| Crystal | Space group | System | experiment | Functional | Remark | Result |
|---|---|---|---|---|---|---|
| triclinic ordered ScClI1.5Br0.5 | P1 | - | - | rVV10 | - | hole mass (harmonic mean over directions) 0.898 m_e; shear modulus (Hill average) 6.51 GPa; Young's modulus (Hill average) 16.96 GPa; highest zone-centre vibration of the computed cell 295.6 cm⁻¹; energy of mixing from ScClI2 and ScClBr2 in the C2/m structure 2.557 meV/atom; Poisson's ratio (Hill average) 0.302 |
| rhombohedral ordered In0.25Al0.75P0.5Sb0.5 | R3m | +1.5% biaxial strain in the (0001) plane | - | GGA-PBEsol | - | energy relative to the unstrained cell 4.591 meV/atom; mean in-plane stress, positive in tension 1.866 GPa |
| tetragonal Zr2HfSiO8 | I-42m | - | - | MS0 | - | formation energy -3.49 eV per atom |
| Tl2Ga2SSe3 | R3m | - | - | BEEF-vdW | - | formation energy -0.33 eV per atom |
| rhombohedral ordered In0.6Al0.4P0.2Sb0.8 | R3m | +3% biaxial strain in the (0001) plane | - | optB86b-vdW | - | computed band gap 0.00 eV |
| hexagonal Co3Si | P63/mmc | -1.2% uniaxial strain along [0001] | - | rVV10 | - | density of states within about 0.2 eV of the Fermi level 1.168 states/eV per atom; energy relative to the unstrained cell 2.092 meV/atom; uniaxial stress, positive in tension -5.014 GPa |
| monoclinic AuKS3 | C2/c | - | - | mBEEF | - | volume 30.3 Å³ per atom |
| monoclinic Ag2CuScY2O6 | C2 | - | - | B1WC | - | computed band gap 3.56 eV |
| orthorhombic ZrLi2K2Se4 | C222 | - | - | AM05 | doubtful: it includes the strain energy of another functional's geometry | formation energy -1.26 eV per atom |
| rhombohedral Bi2YLa | R-3m | -0.5% biaxial strain in the (10-10) plane | - | GGA-PBEsol | - | density of states within about 0.2 eV of the Fermi level 0.164 states/eV per atom; mean Fermi velocity 6.085 10⁵ m/s; energy relative to the unstrained cell 0.435 meV/atom; mean in-plane stress, positive in tension -0.429 GPa |
| orthorhombic PdV5 | Cmmm | at 1.5 GPa | - | MS-PBEl | - | volume 13.4 Å³ per atom |
| orthorhombic Ni6CuNb | Cmmm | - | - | r²SCAN | - | density of states within about 0.2 eV of the Fermi level 1.042 states/eV per atom |
| trigonal Al2Ti6N | P-3m1 | - | - | HSE | - | computed band gap 0.00 eV |
| tetragonal Nb2HfN | P4/nmm | +2% biaxial strain in the (001) plane | - | GGA-PBEsol | - | lowest optical phonon at the zone centre (negative if imaginary) 74.79 cm⁻¹ |
| hexagonal AlAgY | P-62m | - | - | rev-vdW-DF2 | - | density of states within about 0.2 eV of the Fermi level 0.619 states/eV per atom |
| tetragonal CuMoV2 | P4/mmm | - | - | GGA-PBEsol | - | formation energy 0.06 eV per atom |
| Cd2Mg3S2Te3 | R3m | +2% biaxial strain in the (0001) plane, other dimensions held | - | GGA-PBEsol | - | energy relative to the unstrained cell 6.928 meV/atom; mean in-plane stress, positive in tension 1.811 GPa |
| orthorhombic SnCd2O4 | - | - | - | DD-r2SCANH | - | computed smallest direct gap 2.893 eV |
| TaVPd2 | P4mm | - | - | r2SCAN+rVV10 | - | density of states within about 0.4 eV of the Fermi level 0.798 states/eV per atom; energy of mixing from TaPd and VPd in the P4/nmm structure 11.25 meV/atom |
| hexagonal Ga2Sb | P63/mmc | +2.4% uniaxial strain along [0001] | - | r²SCAN | - | density of states within about 0.2 eV of the Fermi level 0.369 states/eV per atom; uniaxial stress, positive in tension 1.528 GPa |
| monoclinic Zn2SrRbKSe4 | Cm | - | - | GGA-PBEsol | - | formation energy -1.17 eV per atom |
| Ca3SSe2 | Immm | - | - | GGA-PBEsol | - | transverse speed of sound in a polycrystal 3.232 km/s; elastic Debye temperature 367.9 K |
| delta-Al3Pd2 | P-3m1 | - | - | optB88-vdW | without LO-TO splitting | highest zone-center phonon frequency 318 cm⁻¹ |
| tetragonal Pt2FeSb | I4/mmm | - | - | r²SCAN | without LO-TO splitting | highest zone-center phonon frequency 177 cm⁻¹ |
| orthorhombic Ga2AlMo3Sb3 | Fmm2 | -2.4% biaxial strain in the (100) plane, other dimensions held | - | r²SCAN | - | mean distance to the nearest neighbour 2.720 Å; shortest distance from Sb to its first shell of neighbours 2.710 Å; longest distance from Sb to its first shell of neighbours 2.863 Å |
| trigonal HfSi4C5 | P3m1 | - | - | SevenNet-0 (machine-learned potential) | - | formation energy -0.21 eV per atom |
| tetragonal CoMoTa2 | P4/mmm | - | - | r2SCAN+rVV10 | - | volume 15.3 Å³ per atom |
| orthorhombic AlWO4 | Cmmm | -1.5% uniaxial strain along [001] | - | HSE | - | density of states within about 0.2 eV of the Fermi level 0.054 states/eV per atom; energy relative to the unstrained cell 2.833 meV/atom; uniaxial stress, positive in tension -6.322 GPa |
| Ru2GaAl | Fm-3m | on the lattice of Co2GaAl | - | HISS | - | density of states within about 0.2 eV of the Fermi level 0.493 states/eV per atom; mean Fermi velocity 7.617 10⁵ m/s |
| cubic GaMg3C | Pm-3m | - | - | vdW-DF2 | - | formation energy 0.00 eV per atom |
| Co | Pm-3n | - | Co (Fm-3m): volume 11.17 Å³/atom (diffraction) | GGA-PBEsol | - | volume 10.6 Å³ per atom |
| cubic VLi3Te4 | P-43m | - | - | GGA-PBEsol | - | mean electron effective mass 1.65 electron masses |